{"formula": "Ga2TeSe", "sg": "P-3m1, No. 164", "case": "isolated sheet, 2 layers", "xc": "DFT (LDA)", "IP [eV]": 4.94}
{"formula": "cassiterite (SnO2)", "case": "(100) surface plane, 4.8 Å film", "xc": "DFT (LDA)", "IP [eV]": 8.34, "measured": "SnO2 (rutile, P42/mnm): ionisation energy = 8.5 eV"}
{"formula": "Hg2SSe", "sg": "P3m1", "case": "(11-20) surface, 6.5 Å film", "xc": "PBEsol+D3", "IP [eV]": 5.69}
{"formula": "InGaPSb(11-20) surface", "sg": "R3m, No. 160", "case": "4.2 Å film", "xc": "DFT (PBEsol)", "IP [eV]": 5.22}
{"formula": "beta-NaFeO2-type MgSiN2(100) surface", "case": "5.3 Å film", "xc": "PW91", "IP [eV]": 4.85}
{"formula": "cubic double perovskite Ba2YTaO6(110) surface", "case": "9.0 Å film", "xc": "DFT (PBE)", "IP [eV]": 5.25}
{"formula": "La3LuO6", "sg": "Cm", "case": "(010) surface, 7.7 Å film", "xc": "r2SCAN+D3(BJ)", "IP [eV]": 4.22}
{"formula": "CdCl2(001) surface", "sg": "Pnnm, No. 58", "case": "3.9 Å film", "xc": "hybrid DFT (HSE06)", "IP [eV]": 8.82}
{"formula": "Cd2SSe(110) surface", "sg": "P4/mmm, No. 123", "case": "11.0 Å film", "xc": "DFT (PBEsol)", "IP [eV]": 5.16}
{"formula": "InGaAsSb(11-20) surface", "sg": "R3m, No. 160", "case": "6.6 Å film", "xc": "RPBE", "IP [eV]": 4.69}
{"formula": "GeSiO4(010) surface", "sg": "Cmmm, No. 65", "case": "15.3 Å film", "xc": "HSE06@PBE", "IP [eV]": 9.03}
{"formula": "anatase TiO2(100) surface", "sg": "I41/amd, No. 141", "case": "7.6 Å film", "xc": "DFT (PBE)", "IP [eV]": 7.19, "measured": "TiO2 (anatase, I41/amd): ionisation energy = 7.3 eV (valence band maximum relative to vacuum)"}
{"formula": "alpha-quartz SiO2(0001) surface", "case": "11.0 Å film", "xc": "DFT (PBEsol)", "IP [eV]": 8.39, "measured": "SiO2 (amorphous): ionisation energy = 9.4 eV"}
{"formula": "WMoTe3S", "case": "sheet", "xc": "LAK", "remark": "doubtful", "IP [eV]": 5.19}
{"formula": "Janus SnSSe", "sg": "P3m1, No. 156", "case": "isolated sheet, 5 layers", "xc": "HSE06@PBE", "remark": "doubtful", "IP [eV]": 6.83}
{"formula": "Ga6TeSe5", "sg": "Cm, No. 8", "case": "isolated sheet, 1 layer", "xc": "r2SCAN+D3(BJ)", "remark": "doubtful", "IP [eV]": 5.79}
{"formula": "BiSbS3", "sg": "R3m, No. 160", "case": "isolated sheet, 1 layer", "xc": "hybrid DFT (HSE06)", "remark": "doubtful", "IP [eV]": 6.44}
{"formula": "Sb2Se2Te", "case": "sheet, under -1.5% of biaxial strain in its plane", "xc": "DFT (r2SCAN)", "remark": "doubtful", "IP [eV]": 5.55}
{"formula": "InScO3(10-10) surface", "sg": "P63/mmc, No. 194", "case": "12.0 Å film", "xc": "DFT (PBE)", "IP [eV]": 5.42}
{"formula": "monoclinic InGaO3(100) surface", "sg": "C2/m, No. 12", "case": "12.7 Å film", "xc": "HSE06@PBE", "IP [eV]": 7.93}
{"formula": "HfO2", "sg": "Pbca", "case": "(001) surface, 10.1 Å film", "xc": "DFT (r2SCAN)", "IP [eV]": 7.55}
{"formula": "AgInI4", "sg": "P2/m, No. 10", "case": "isolated sheet, 3 layers", "xc": "HSE06@PBE", "IP [eV]": 6.26}
{"formula": "K2TlIn(110) surface", "sg": "F-43m, No. 216", "case": "5.8 Å film", "xc": "DFT (PBEsol)", "IP [eV]": 0.96}
{"formula": "MgCd2ZnS4", "sg": "P3m1", "case": "(11-20) surface, 8.0 Å film", "xc": "revPBE+D3(BJ)", "IP [eV]": 6.12}